Computed values

crystal, symmetry, case, experiment, functional, cell volume per atom [A^3/atom]
TiBa6O8, Fm-3m, -, -, hybrid DFT (HSE06), 20.0
ordered Cd0.5Zn0.5S, P-4m2, -0.8% (110) biaxial strain, -, vdW-DF-cx, 21.9
RuTa, P4/mmm, external pressure of 12 GPa, RuTa (P4/mmm) at ambient pressure: volume = 15.96 Å³/atom (diffraction), DFT (PBEsol), 14.9
Pd2V, Immm, -2% (010) biaxial strain, unstrained Pd2V (Immm): volume = 14.18 Å³/atom (diffraction), hybrid DFT (HSE06), 13.8
layered hexagonal MoMgN2, -, [11-20] axis strained uniaxially by +1%, "unstrained MoMgN2 (P63/mmc): volume = 9.68 Å³/atom (298 K, diffraction)", CHGNet 0.3.0+D3(BJ) (machine-learned potential), 9.6
ErNaO2, I41/amd, -, ErNaO2 (C2/c): volume = 13.46 Å³/atom (diffraction), MACE-MPA-0 (machine-learned potential), 13.6
Sc6S2OSe6, Imm2, -, -, DFT (PBEsol), 29.3
Cu4AgS4, P-3m1, -, -, AM05, 16.4
Cd2Hg3Se5, R3m, -, -, Stillinger-Weber (force field), 28.0
ZnAl4As4S, R3m, -3.6% biaxial strain in the (0001) plane, -, hybrid DFT (HSE06), 21.2
carbon tetrafluoride phase II, -, external pressure of 0.5 GPa, CF4 (C2/c) at ambient pressure: volume = 13.28 Å³/atom (diffraction), DFT-LDA, 10.7
Hg2Zn3S2Te3, R3m, -, -, DFT (r2SCAN), 27.5
ordered W0.5Mo0.5Ru, P4/mmm, -, -, SevenNet-l3i5 (machine-learned potential), 15.0
SnY3Mg2, P-3m1, -, -, vdW-DF-cx, 26.1
Mo4Ti3, I4/mmm, external pressure of 5 GPa, -, hybrid DFT (HSE06), 15.4
TiCo2Mo, I4/mmm, external pressure of 10 GPa, -, PET-OMat-S (machine-learned potential), 12.4